DFT results

At the HSE06@PBE level, Oᵢ× in tetragonal ordered Ge₂.₅Si₀.₅N₄ (No. 82) (28-atom host supercell) shows a theoretical largest energy gap near the Fermi level of 3.482 eV and a theoretical gap between the highest occupied and lowest unoccupied levels of 3.482 eV.

According to PET-OMAD-S (machine-learned potential), a (0001)-oriented 4H-Ge surface (19.7 Å thick hydrogen-passivated film) has a surface energy referenced to the bulk and molecular H₂ of 0.272 J/m^2.

According to PBE, a (0001)-oriented δ-Al₃Ni₂ surface (14.8 Å thin film) has a vacuum work function of 4.34 eV.

According to r2SCAN, Zn_Mg in rhombohedral MnMgO₃ (No. 148) (substitution level 1/8) has a net spin magnetic moment per cell of 0.000 μ_B and a highest spin magnetic moment among all atomic sites of 2.806 μ_B.

At the HSE06@PBE level, a (100)-oriented orthorhombic ordered Ga₀.₆Al₀.₄P₀.₈As₀.₂ surface (No. 44) (5.9 Å thin film) shows an ionization potential of 5.92 eV.

According to HSE06@PBE, a two-dimensional structure of monoclinic ordered W₀.₇₅Mo₀.₂₅S₁.₅Se₀.₅ (No. 8) (number of layers: 2) (remark: doubtful) has an E_vac − E_CBM of 3.29 eV.

When bulk SiC (cubic, F-43m) is measured, the smallest direct gap is 6.0 eV (300 K). At the PBE0@PBE level, a (101̄0)-oriented 4H-SiC surface (5.3 Å thick hydrogen-passivated film) shows a theoretical direct band gap of 4.896 eV.

According to rSCAN, a (0001)-oriented hexagonal Ti₃Pb surface (No. 194) (7.0 Å thin film) has a vacuum work function of 4.32 eV.

According to MACE-MPA-0 (machine-learned potential), Zn_Cd in chalcopyrite CdSiAs₂ (No. 122) (substitution level 1/8) has a substitution energy of -0.16 eV.

According to PBE, a (112̄0)-oriented trigonal AlGaInAs₃ surface (No. 156) (4.2 Å thin film) has a surface formation energy of 0.43 J/m^2.

According to PBE, a (100)-oriented orthorhombic Ga₃PAsSb surface (No. 44) (8.2 Å thin film) has an ionization potential of 4.65 eV.

At the SevenNet-0 (machine-learned potential) level, a (100)-oriented alpha-TiO surface (No. 12) (7.9 Å thin film) shows a surface formation energy of 1.25 J/m^2.

When V2MgO6 (C2/m) is measured, the formation enthalpy is -526.19 kcal/mol (298 K). At the PBEsol level, monoclinic V₂MgO₆ (No. 12) shows a formation energy from the elements of -2.44 eV per atom.

According to MACE-MPA-0 (machine-learned potential), hexagonal Ag₃Au (No. 194) has a volume per atom of 18.0 A^3/atom.

At the PBE level, trigonal Al₃Ga₃PtPd₃La₂ (No. 156) (remark: doubtful: it includes the strain energy of another functional's geometry) shows a formation energy from the elements of -0.82 eV per atom.

According to PBEsol, F substituting for O in IrO2 (P42/mnm) (1 in 16) has an electronic DOS in a window of about ±0.4 eV centered on the Fermi energy of 0.472 states/eV per atom.

At the PBEsol level, a (001)-oriented tetragonal ordered Zr₀.₅Ti₀.₅O₂ surface (No. 88) (5.2 Å thin film) shows an E_vac − E_CBM of 4.19 eV.

At the SevenNet-l3i5 (machine-learned potential) level, a (112̄0)-oriented rhombohedral Ca₂NBr surface (No. 166) (7.3 Å thin film) shows a surface formation energy of 0.63 J/m^2.

In the lab, ScB2 (P6/mmm) shows a = 3.148, c = 3.515 Å (298 K) and a density of 3.67 g/cm³ (hexagonal, theoretical density). According to r2SCAN, AlB2-type ScB2 (P6/mmm) has a lattice parameter along the a axis of 3.144 Å, a c-axis length of 3.538 Å, a crystallographic density Dx of 3.649 g/cc, a mean nearest-neighbour (NN) spacing of 2.055 Å and an average bond length from Sc to its 12 closest atoms of 2.535 Å.

At the r2SCAN level, Va_Co× in cubic AlCo₂V (No. 225) (32-atom host supercell) (remark: doubtful: the average over energy may be far from the value at the Fermi level itself, and can even change the other way) shows a spin polarisation in the vicinity of the Fermi level of 73.47 %.

According to PET-OMat-S (machine-learned potential), rhombohedral MoV₂NbO₆ (No. 146) (remark: doubtful: it relaxed to a cell whose proportions differ from the given one's by over 8%) has a volume per atom of 11.9 A^3/atom.

At the LDA level, rhombohedral ordered Sc₀.₅Al₀.₅N (No. 166) shows a theoretical energy band gap of 0.67 eV.

According to PET-OMAD-S+D3(BJ) (machine-learned potential), tetragonal ordered CsPbI₀.₅Br₂.₅ (No. 139) has a G_VRH of 8.77 GPa, a Hill-averaged Young's modulus of 23.24 GPa, a largest normal-mode wavenumber at the simulation cell's Brillouin-zone center of 174.5 cm-1, a νH of 0.325, a vL (polycrystal) of 2.602 km s⁻¹ and a vt (polycrystal) of 1.325 km s⁻¹.

According to MACE-MPA-0 (machine-learned potential), monoclinic Rh₂NiTe₄ (No. 8) has an incompressibility of 81 GPa.

According to PBE+D3(BJ), trigonal ordered GaTe₀.₅Se₀.₅ (No. 156) has a formation energy from the elements of -0.40 eV per atom.

At the PBEsol level, Fe5Co4Ni (P4/mmm) shows a lattice parameter along the a axis of 2.820 Å and a c-axis length of 13.80 Å.

According to PBEsol, Va_S× (next to 1 Ga and 3 Li) in orthorhombic GaLiS₂ (No. 31) (32-atom host supercell) has an average displacement of first-nearest-neighbor atoms away from the defect site of -0.037 Å and a maximum host-atom displacement of 0.573 Å.

At the PBE level, a two-dimensional structure of ordered In₀.₅Ga₀.₅S shows a mean nearest-neighbour (NN) spacing of 2.407 Å, a thickness between the outermost atoms of 4.982 Å, a lattice parameter along the a axis of 3.757 Å, a unit-cell edge length b of 6.540 Å, an average bond length from Ga to its 4 closest atoms of 2.443 Å and an average bond length from In to its 4 closest atoms of 2.573 Å.

According to PBEsol, monoclinic AlBN₂ (No. 8) has a crystallographic density Dx of 3.372 g/cc, a mean nearest-neighbour (NN) spacing of 1.662 Å, a lattice parameter along the a axis of 10.43 Å, a unit-cell edge length b of 2.821 Å, a c-axis length of 4.975 Å and a β angle of the conventional unit cell of 117.7 degrees.

As measured, K2TiF6 (P-3m1) has a volume of 14.63 Å³/atom (diffraction). At the PBEsol level, K2TiF6 (P-3m1) shows a volume per atom of 14.6 A^3/atom.

According to r²SCAN+D3(BJ), In_Sn (site 3 of 4) in triclinic ordered SnS₀.₇₅Se₁.₂₅ (No. 1) (substitution level 1/8) has a lattice parameter along the a axis of 3.744 Å, a unit-cell edge length b of 6.508 Å, a c-axis length of 12.87 Å, a mean distance between the dopant and its 6 nearest neighbours of 2.690 Å and a change in average atomic volume of -0.247 %.

According to PBE, a (112̄0)-oriented rhombohedral InNaF₄ surface (No. 166) (5.8 Å thin film) has a surface formation energy of 0.22 J/m^2.